Computed values

Within r2SCAN+rVV10 shifted to the HSE06 gap, ScH₂Br₃ [#194] is found to have a refractive index at long wavelengths of 1.82, an electronic permittivity of 3.31, a refractive index at 589 nm of 1.88, a birefringence at long wavelengths of 0.116, a birefringence at 589 nm of 0.137 and a Abbe number of 17. Within r2SCAN shifted to the HSE06 gap, YbBPO5 [P3221] is found to have a refractive index at long wavelengths of 1.70, an electronic permittivity of 2.89, a refractive index at 589 nm of 1.72, a birefringence at long wavelengths of 0.012, a birefringence at 589 nm of 0.013 and a Abbe number of 52. C5H5O3N [P-1] was studied in r2SCAN+rVV10 shifted to the HSE06 gap, where its refractive index at long wavelengths equals 1.71, its electronic permittivity equals 2.91, its refractive index at 589 nm equals 1.74, its birefringence at long wavelengths equals 0.384, its birefringence at 589 nm equals 0.418 and its Abbe number equals 31. Within r2SCAN+rVV10 shifted to the HSE06 gap, Ca₃AsBr₃ [#221] is found to have a refractive index at long wavelengths of 2.13, an electronic permittivity of 4.55, a refractive index at 589 nm of 2.31, an onset of direct absorption at 1 per μm of 2.50 eV, a calculated onset above band gap of 0.00 eV and an onset of direct absorption at 10 per μm of 2.93 eV. C4H8CoO7 [P-1] was studied in r2SCAN+U+rVV10 shifted to the HSE06 gap, where its refractive index at long wavelengths equals 1.66, its electronic permittivity equals 2.74, its refractive index at 589 nm equals 1.69, its birefringence at long wavelengths equals 0.252, its birefringence at 589 nm equals 0.296 and its Abbe number equals 24. Within r2SCAN+rVV10 shifted to the HSE06 gap, tetraphosphorus pentasulfide [#4] is found to have a refractive index at long wavelengths of 2.41, an electronic permittivity of 5.79, a refractive index at 589 nm of 2.54, a birefringence at long wavelengths of 0.239, a birefringence at 589 nm of 0.279 and a Abbe number of 14. LiYSe₂ [#166] was studied in r2SCAN shifted to the HSE06 gap, where its refractive index at long wavelengths equals 2.44, its electronic permittivity equals 5.94, its refractive index at 589 nm equals 2.59, its birefringence at long wavelengths equals 0.094, its birefringence at 589 nm equals 0.126 and its onset of direct absorption at 1 per μm equals 3.66 eV. Rb₄Nb₂Si₈O₂₃ [#2] was studied in r2SCAN shifted to the HSE06 gap, where its refractive index at long wavelengths equals 1.63, its electronic permittivity equals 2.67, its refractive index at 589 nm equals 1.65, its birefringence at long wavelengths equals 0.044, its birefringence at 589 nm equals 0.047 and its Abbe number equals 51. Within r2SCAN shifted to the HSE06 gap, RaZrN₂ [#129] is found to have a refractive index at long wavelengths of 2.53, an electronic permittivity of 6.42, a refractive index at 589 nm of 2.85, a birefringence at long wavelengths of 0.111, a birefringence at 589 nm of 0.100 and an onset of direct absorption at 1 per μm of 2.04 eV. Within r2SCAN shifted to the HSE06 gap, pyrochlore Y2Ti2O7 [Fd-3m] is found to have a refractive index at long wavelengths of 2.18, an electronic permittivity of 4.75, a refractive index at 589 nm of 2.25, a Abbe number of 24, an onset of direct absorption at 1 per μm of 4.52 eV and a calculated onset above band gap of 0.03 eV. Experimentally, it has a refractive index of 2.34 (quoted bulk value). BiFe₂SnO₆ [#1] was studied in r2SCAN+U shifted to the HSE06 gap, where its refractive index at long wavelengths equals 2.28, its electronic permittivity equals 5.22, its refractive index at 589 nm equals 2.41, its birefringence at long wavelengths equals 0.062, its birefringence at 589 nm equals 0.069 and its onset of direct absorption at 1 per μm equals 3.06 eV. Within r2SCAN shifted to the HSE06 gap, Tl₃Mg₂SnF₉ [#164] is found to have a refractive index at long wavelengths of 1.84, an electronic permittivity of 3.37, a refractive index at 589 nm of 1.88, a birefringence at long wavelengths of 0.020, a birefringence at 589 nm of 0.028 and a Abbe number of 24. Within r2SCAN shifted to the HSE06 gap, SrHf(PO₄)₂ [#12] is found to have a refractive index at long wavelengths of 1.66, an electronic permittivity of 2.77, a refractive index at 589 nm of 1.68, a birefringence at long wavelengths of 0.039, a birefringence at 589 nm of 0.041 and a Abbe number of 64. C₂H₄Ba₂F₂O₆S₂ [#14] was studied in r2SCAN+rVV10 shifted to the HSE06 gap, where its refractive index at long wavelengths equals 1.62, its electronic permittivity equals 2.62, its refractive index at 589 nm equals 1.63, its birefringence at long wavelengths equals 0.019, its birefringence at 589 nm equals 0.019 and its Abbe number equals 76. C16H32O4 [P-1] was studied in r2SCAN+rVV10 shifted to the HSE06 gap, where its refractive index at long wavelengths equals 1.57, its electronic permittivity equals 2.48, its refractive index at 589 nm equals 1.59, its birefringence at long wavelengths equals 0.056, its birefringence at 589 nm equals 0.062 and its Abbe number equals 62. CuSc₂B₄O₁₀ [#14] was studied in r2SCAN shifted to the HSE06 gap, where its refractive index at long wavelengths equals 1.84, its electronic permittivity equals 3.40, its refractive index at 589 nm equals 1.87, its birefringence at long wavelengths equals 0.066, its birefringence at 589 nm equals 0.072 and its Abbe number equals 55. Y₃GaS₆ [#36] was studied in r2SCAN shifted to the HSE06 gap, where its refractive index at long wavelengths equals 2.41, its electronic permittivity equals 5.80, its refractive index at 589 nm equals 2.53, its birefringence at long wavelengths equals 0.052, its birefringence at 589 nm equals 0.060 and its Abbe number equals 15. Within r2SCAN shifted to the HSE06 gap, CdSbO₂Cl [#11] is found to have a refractive index at long wavelengths of 2.05, an electronic permittivity of 4.21, a refractive index at 589 nm of 2.11, a birefringence at long wavelengths of 0.089, a birefringence at 589 nm of 0.099 and a Abbe number of 23. Within r2SCAN shifted to the HSE06 gap, BaNpMoO₆ [#149] is found to have a refractive index at long wavelengths of 2.18, an electronic permittivity of 4.77, a refractive index at 589 nm of 2.47, a birefringence at long wavelengths of 0.339, a birefringence at 589 nm of 0.690 and an onset of direct absorption at 1 per μm of 2.40 eV. Rb₂Mg₂BiAs [#99] was studied in r2SCAN shifted to the HSE06 gap with spin–orbit coupling, where its refractive index at long wavelengths equals 2.78, its electronic permittivity equals 7.74, its refractive index at 589 nm equals 3.27, its birefringence at long wavelengths equals 0.102, its birefringence at 589 nm equals 0.108 and its onset of direct absorption at 1 per μm equals 1.14 eV. K3BiNi2O6 [C2/m] was studied in r2SCAN+U shifted to the HSE06 gap, where its refractive index at long wavelengths equals 1.99, its electronic permittivity equals 3.95, its refractive index at 589 nm equals 2.05, its birefringence at long wavelengths equals 0.137, its birefringence at 589 nm equals 0.163 and its Abbe number equals 19. Within r2SCAN+U shifted to the HSE06 gap, Ba2MgFe2B2P4O18 [P-1] is found to have a refractive index at long wavelengths of 1.69, an electronic permittivity of 2.84, a refractive index at 589 nm of 1.70, a birefringence at long wavelengths of 0.013, a birefringence at 589 nm of 0.014 and a Abbe number of 66. Within r2SCAN shifted to the HSE06 gap, BiSnF₇ [#14] is found to have a refractive index at long wavelengths of 1.59, an electronic permittivity of 2.52, a refractive index at 589 nm of 1.61, a birefringence at long wavelengths of 0.013, a birefringence at 589 nm of 0.014 and a Abbe number of 44. Sr4CrRuO8 [Cmmm] was studied in r2SCAN+U shifted to the HSE06 gap, where its refractive index at long wavelengths equals 2.33, its electronic permittivity equals 5.44, its refractive index at 589 nm equals 3.14, its birefringence at long wavelengths equals 0.255, its birefringence at 589 nm equals 1.193 and its onset of direct absorption at 1 per μm equals 2.10 eV.